With r2SCAN+U, we obtain for GeVO4 (P-421m) a computed minimum direct band gap of 1.51 eV.
With DFT-HSE06, we obtain for NaAuF2 (R-3m) a computed minimum direct band gap of 4.21 eV and a computed band gap with SOC of 2.70 eV.
With DFT-HSE06, we obtain for Mn2Al2O7 (#10) a computed minimum direct band gap of 2.75 eV.
Calculations on NiPd2O5 (#147) with r2SCAN+U+rVV10 yield a computed minimum direct band gap of 0.37 eV.
With DFT-HSE06, we obtain for Mg2InRuO6 (#146) a computed minimum direct band gap of 2.73 eV.
With DFT-HSE06, we obtain for K2MgSiO4 (C2221) a computed minimum direct band gap of 5.57 eV.
With DFT-HSE06, we obtain for Be2O(NO3)2 (#205) a computed minimum direct band gap of 3.26 eV, a mass per unit volume of 2.38 g/cc and an energy relative to the most stable decomposition products of 188 meV/atom.
Calculations on BiAlO3 (#14) (ISPIN = 1) with DFT-r2SCAN yield a computed minimum direct band gap of 3.44 eV.
As measured, C (Fd-3m) has a smallest direct gap of 7.06 eV (extrapolated to 0 K, by spectroscopic ellipsometry, on type IIa diamond, or 7.14 eV by another analysis of the spectra). Calculations on C (Fd-3m) (no spin) with DFT-r2SCAN yield a computed minimum direct band gap of 5.89 eV.
With DFT-HSE06, we obtain for TeS7 (P21) a computed minimum direct band gap of 2.75 eV.
With r2SCAN+U, we obtain for La2Ti2O3Te2 (#139) a computed minimum direct band gap of 1.00 eV.
Calculations on manganese diselenide (MnSe2) (#58) with DFT-HSE06 yield a computed minimum direct band gap of 0.66 eV.
With DFT-r2SCAN, we obtain for GdCu3O3 (Im-3) a computed minimum direct band gap of 1.74 eV.
With r2SCAN+U, we obtain for Co2GaF7 (#20) a computed minimum direct band gap of 3.87 eV.
With DFT-r2SCAN, we obtain for SrAlSbO4 (#2) a computed minimum direct band gap of 2.16 eV.
With DFT-r2SCAN, we obtain for Ca2TiVN4 (#99) a computed minimum direct band gap of 0.60 eV.
Calculations on CuCoO(AsO4) (#2) with r2SCAN+U+rVV10 yield a computed minimum direct band gap of 0.95 eV.
Calculations on ZnNiRuO4 (#74) with r2SCAN+U yield a computed minimum direct band gap of 0.44 eV.
With r2SCAN+rVV10, we obtain for In2SnO4 (#14) a computed minimum direct band gap of 1.69 eV.
With r2SCAN+rVV10, we obtain for V3Te2Se (#12) a computed minimum direct band gap of 1.03 eV.
Calculations on BiNbReO6 (#4) with DFT-HSE06 yield a computed minimum direct band gap of 2.32 eV, a mass per unit volume of 7.96 g/cc and an energy relative to the most stable decomposition products of 92 meV/atom.
With DFT-HSE06, we obtain for Sc3AlO6 (R-3) a computed minimum direct band gap of 6.34 eV.
When BaCu2S2 (α, Pnma) is measured, the band gap is 2.3 eV. With DFT-HSE06, we obtain for BaCu2S2 (#14) a computed minimum direct band gap of 2.19 eV.
In experiments on Gd3Al5O12 (garnet, Ia-3d), the optical gap is 5.87 eV (UV/vis absorption) and the density is 5.95 g/cm³. With DFT-HSE06, we obtain for gadolinium aluminum garnet (Gd3Al5O12) (#164) a computed minimum direct band gap of 5.36 eV, a mass per unit volume of 5.84 g/cc and an energy relative to the most stable decomposition products of 252 meV/atom.
Calculations on MoH2F8 (#4) with DFT-HSE06 yield a computed minimum direct band gap of 5.43 eV.
With DFT-r2SCAN, we obtain for K3SrF5 (P4/nmm) a computed minimum direct band gap of 5.69 eV.
With DFT-r2SCAN, we obtain for PtGeO3 (#148) a computed minimum direct band gap of 1.79 eV.
Experiment gives NbO2 (I41/a) a density of 5.9 g/cm³ (single crystal, 293 K). With r2SCANh, we obtain for niobium dioxide (NbO2) (#71) a computed minimum direct band gap of 1.82 eV, a mass per unit volume of 5.24 g/cc and an energy relative to the most stable decomposition products of 42 meV/atom.
With DFT-HSE06, we obtain for CrTeI (#160) a computed minimum direct band gap of 2.08 eV.
Calculations on orthorhombic lithium superoxide with DFT-HSE06 yield a computed minimum direct band gap of 2.41 eV, a mass per unit volume of 2.29 g/cc and an energy relative to the most stable decomposition products of 64 meV/atom.
Calculations on Zn2Co3IrS8 (#166) with DFT-HSE06 yield a computed minimum direct band gap of 1.88 eV and a computed band gap with SOC of 1.72 eV.
With DFT-HSE06, we obtain for Hg2CdF6 (#64) a computed minimum direct band gap of 3.47 eV.